Simulation summary

| compound | space group | system | theory | remark | result | experimental value |
|---|---|---|---|---|---|---|
| WC-type niobium mononitride | - | - | DFT-r2SCAN | - | cell volume per atom 10.9 Å^3/atom | volume = 10.44 Å³/atom (diffraction) |
| Ti7C3 | R-3m, No. 166 | - | DFT-r2SCAN | - | calculated energy band gap 0.00 eV | - |
| HfS3 on MoO3 | - | - | HSE06 with r²SCAN's spin-orbit shift | unreliable, as it has next to no gap | calculated E_g(MoO3) 3.04 eV; calculated E_g(HfS3) 1.94 eV | - |
| 1L WS2 on a TiS2 electrode | - | - | r²SCAN+rVV10 with HSE06 band edges | this method failed a lab check: a barrier's change between two contacts, against spectra | n-SBH 1.90 eV; p-SBH 0.166 eV | - |
| LaGaO3(001) (Pnma)/BiAlO3(11-20) (R3c) interface | - | - | r²SCAN+rVV10 | - | shortest distance across the interface 1.92 Å | - |
| Mo(111) (Im-3m) deposited on PbTi3O7(001) (P2_1/m) | - | - | r²SCAN+rVV10 with HSE06 band edges | this method failed a lab check: a barrier's change between two metals on one substrate | n-SBH 0.476 eV; p-SBH 2.81 eV | - |
| TbHg(110) (Pm-3m)/Ba3P4(100) (Fdd2) interface | - | - | r²SCAN+rVV10 | - | shortest distance across the interface 2.59 Å; interface dipole (ID) 0.435 eV | - |
| TaIr3(110) (Pm-3m)/BAs(110) (F-43m) interface | - | - | r²SCAN+rVV10 | - | shortest distance across the interface 2.04 Å; interface dipole (ID) -0.375 eV | - |
| IrO2(100) (P4_2/mnm)/Cu(110) (Fm-3m) interface | - | - | r²SCAN+rVV10 | - | ideal work of separation (W_sep) 2.41 J/m²; shortest distance across the interface 1.92 Å; work function of IrO2 minus that of Cu 1.56 eV | - |
| InAlAs2(001)/V3Si interface | - | - | r²SCAN with HSE06 band edges | this method failed a lab check: a barrier's change between two contacts on one III–V crystal; this method failed a lab check: a barrier's change between two nitrides or other such compounds on Si or Ge | n-SBH 0.677 eV; p-SBH 0.683 eV | - |
| Tl3Cd8In2Te5F11 | P-4m2, No. 115 | carriers: holes | HSE06 with spin-orbit coupling where it matters, averaged at 300 K, over all directions | - | direction-averaged hole mass from HSE06 0.98 m0 | - |
| Ta2AlC(0001) (P6_3/mmc)/Tb2O2Te(102) (I4/mmm) interface | - | - | r²SCAN+rVV10 | this method failed a lab check: work of separation | ideal work of separation (W_sep) 1.53 J/m² | - |
| Pt2Si(101) (I4/mmm) deposited on ThO2(111) (Fm-3m) | - | - | r²SCAN+rVV10 with HSE06 band edges | this method failed a lab check: a barrier's change between two metals on one substrate | n-SBH 2.38 eV; p-SBH 3.65 eV | - |
| PbI2(0001) (P6_3mc) [4H polytype]/CsICl2(01-12) (R-3m) heterojunction, lattice match 2 | - | - | r²SCAN+rVV10 with HSE06 band edges | - | ΔE_v (PbI2 relative to CsICl2) 0.203 eV; ΔE_c (PbI2 relative to CsICl2) -0.804 eV | - |
| BaSnO3(100) (Pm-3m)/ZnSe(100) (F-43m) heterojunction, lattice match 2 | - | - | r²SCAN+rVV10 with HSE06 band edges | - | ΔE_v (BaSnO3 relative to ZnSe) -1.86 eV; ΔE_c (BaSnO3 relative to ZnSe) -1.61 eV | - |
| Pt(100) (Fm-3m)/Co2MnGa(100) (Fm-3m) interface, lattice match 2 | - | - | r²SCAN+rVV10 | - | ideal work of separation (W_sep) 5.98 J/m²; shortest distance across the interface 2.56 Å; work function of Pt minus that of Co2MnGa 1.38 eV | - |